Computed values

When NbMoIrAg (Pmm2) is calculated with DFT (LDA), the formation energy is 0.00 eV per atom.

We ran DFT-PBEsol on WMoGeSi$_3$ (Pm) (-2% isotropic strain within the (001) plane) and found that its calculated band gap is 0.00 eV.

We ran DFT-PBEsol on lanthanum lutetium oxide (LaLuO$_3$) (P2$_1$/m) (-1.2% isotropic strain within the (100) plane) and found that its volume is 14.0 Å³ per atom.

We ran MACE-MPA-0 (machine-learned potential) on Rb$_2$AuMnCl$_6$ (P$\bar{3}$m1) and found that its volume is 28.7 Å³ per atom.

When MnTi$_2$S$_2$Se$_2$ (C2/m) is calculated with SevenNet-0 (machine-learned potential), the shear modulus (Hill average) is 31.62 GPa and the Young's modulus (Hill average) is 80.11 GPa.

When VTi2ZrN4 (P2/m) is calculated with DFT-PBEsol, the density is 6.234 g/cm³, the mean distance to the nearest neighbour is 2.110 Å, the lattice constant a is 5.210 Å, the lattice constant b is 3.029 Å, the lattice constant c is 5.264 Å and the β of the conventional cell is 109.6 °.

We ran MACE-MPA-0 (machine-learned potential) on CaTiO3 (R3m) and found that its volume is 12.0 Å³ per atom. Experiment gives CaTiO3 (Pnma) a volume of 11.17 Å³/atom (diffraction).

We ran vdW-DF-cx on elemental rhodium (Rh) (P6$_3$/mmc) and found that its lowest optical phonon at the zone centre (negative if imaginary) is 92.10 cm⁻¹.

We ran DFT-PBEsol on BaSrMo$_2$O$_6$ (P4/mmm) (-2.4% isotropic strain within the (001) plane) and found that its strain normal to the (001) plane is 1.253 %.

We ran DFT-PBE on HfCo$_2$PdSi$_4$ (Pm) (-2.25% isotropic strain within the (010) plane) and found that its density of states within about 0.2 eV of the Fermi level is 0.485 states/eV per atom, its energy relative to the unstrained cell is 9.608 meV/atom and its mean in-plane stress, positive in tension is -4.351 GPa.

When a two-dimensional (2D) nanosheet of CaCdCl$_4$ (-3% in-plane uniaxial strain perpendicular to the shortest lattice vector) is calculated with DFT-PBE (remark: without LO-TO splitting), the highest zone-center phonon is 272 cm⁻¹.

When CrTiN$_2$ (P4/mmm) ([001] axis strained uniaxially by +3.6%) is calculated with DFT-PBEsol, the lattice constant a is 2.924 Å, the lattice constant c is 4.281 Å, the density is 5.800 g/cm³, the mean distance to the nearest neighbour is 2.068 Å, the shortest distance from Ti to its first shell of neighbours is 2.068 Å and the longest distance from Ti to its first shell of neighbours is 2.140 Å.

We ran DFT-PBEsol on InGaAlN$_3$ (P3m1) and found that its density is 5.669 g/cm³, its mean distance to the nearest neighbour is 1.941 Å, its lattice constant a is 3.261 Å, its lattice constant c is 8.066 Å and its mean distance from the N site to its 4 nearest neighbours is 2.007 Å.

We ran DFT-PBE on Mg$_3$MnTe$_4$ (P$\bar{4}$m2) (+2.25% isotropic strain within the (001) plane) and found that its lattice constant a is 4.664 Å, its lattice constant c is 12.50 Å, its density is 3.897 g/cm³, its mean distance to the nearest neighbour is 2.796 Å, its shortest distance from Mg to its first shell of neighbours is 2.826 Å and its longest distance from Mg to its first shell of neighbours is 2.832 Å.

When a sheet of ZrSe2 (on the lattice of SnSe2) is calculated with DFT-PBE, the electron affinity is 5.14 eV.

We ran DFT-HSE06 on La2Ti2O7 (Fd-3m) (on the lattice of La2Zr2O7) and found that its calculated smallest direct gap is 4.030 eV. As measured, unstrained La2Ti2O7 (P21) has an optical gap of 4.0 eV.

We ran GLLB-SC on ordered Sc$_{0.25}$Al$_{0.75}$N (Cm) (-1% isotropic strain within the (100) plane) and found that its hole mass (harmonic mean over directions) is 3.079 m_e.

We ran PET-OMat-S (machine-learned potential) on Ga$_2$InN$_3$ (P$\bar{3}$m1) and found that its formation energy is 0.11 eV per atom.

We ran DFT-r2SCAN on InCuSc$_2$O$_4$ (P$\bar{6}$m2) (lattice parameters set to InCuGa$_2$O$_4$ values) and found that its shear modulus (Hill average) is 43.62 GPa, its Young's modulus (Hill average) is 123.2 GPa, its elastic constant C11 is 339.0 GPa, its elastic constant C12 is 145.0 GPa, its elastic constant C13 is 153.6 GPa and its elastic constant C33 is 564.4 GPa.

We ran DFT-HSE06 on Sc$_2$CrN$_2$O$_2$ (P$\bar{6}$m2) and found that its magnetic moment is 0.25 μB per atom.

We ran DFT (LDA) on ordered W$_{0.5}$Mo$_{0.5}$S$_2$ (P$\bar{6}$m2) and found that its shear modulus (Hill average) is 53.44 GPa, its Young's modulus (Hill average) is 127.5 GPa, its elastic constant C11 is 260.8 GPa, its elastic constant C12 is 61.95 GPa and its elastic constant C13 is 13.20 GPa.

When Sn$_2$SbAsTe$_5$ (P3m1) is calculated with DFT-PBE (remark: doubtful: the gap is so narrow that the bands may be crossed or inverted), the calculated smallest direct gap is 0.132 eV.

We ran DFT-PBEsol on a two-dimensional (2D) nanosheet of Hf$_2$TiSe$_6$ (uniaxial strain of -1% parallel to the shortest primitive vector) and found that its density of states within about 0.2 eV of the Fermi level is 0.214 states/eV per atom, its energy relative to the unstrained cell is 0.838 meV/atom and its uniaxial stress, positive in tension is -0.622 N/m.

When Fe$_5$ZnO$_8$ (Cm) is calculated with PBE+U, the calculated gap between filled and empty bands at the mesh's k-points, which can be wider than the band gap (0 if under 0.1 eV) is 1.09 eV.

We ran rigid-ion Morse (force field) on karrooite (magnesium dititanate) (Cmcm) ([010], [001] shear strain component = +6.75%) and found that its energy relative to the unstrained cell is 10.86 meV/atom and its shear stress is 4.496 GPa.

We ran CHGNet 0.3.0 (machine-learned potential) on RuNi$_3$Si$_4$ (Pm) (+0.5% isotropic strain within the (001) plane) and found that its volume is 12.6 Å³ per atom.

We ran DFT (LDA) on ZnCuO2 (P4/mmm) (on the lattice of ZnCdO2) and found that its density of states at the Fermi level is 0.442 states/eV per atom, its mean Fermi velocity is 4.090 10⁵ m/s and its largest spin moment on one atom is 0.000 μB.

We ran SevenNet-0 (machine-learned potential) on TiNbFe$_4$ (F$\bar{4}$3m) and found that its lowest optical phonon at the zone centre (negative if imaginary) is 104.2 cm⁻¹.

When ZrW$_2$N$_3$ (I4/mmm) is calculated with MACE-MPA-0 (machine-learned potential), the volume is 11.2 Å³ per atom.

When HfTi3Si4 (Pmmm) (+4.5% biaxial strain in the (001) plane) is calculated with DFT-PBEsol, the volume is 15.6 Å³ per atom.

When ordered Ge$_{2.5}$Si$_{0.5}$N$_4$ (R$\bar{3}$m) is calculated with PET-MAD-S 1.6+D3(BJ) (machine-learned potential), the elastic constant C44 is 161.5 GPa, the Poisson's ratio (Hill average) is 0.205, the Vickers hardness (empirical estimate) is 27.96 GPa, the longitudinal speed of sound in a polycrystal is 8.900 km/s, the transverse speed of sound in a polycrystal is 5.423 km/s and the elastic Debye temperature is 842.6 K.

We ran DFT-r2SCAN on Y$_3$Sc$_2$AlN$_6$ (P3m1) and found that its hole mass (harmonic mean over directions) is 0.414 m_e.